Computed values

We ran HSE on tantalum monophosphide (space group I4₁md) (uniaxial [001] strain of -2%) and found that its computed band gap E_g is 0.00 eV. In experiments on unstrained TaP (I41md), the band gap is 0 eV (metallic, no gap).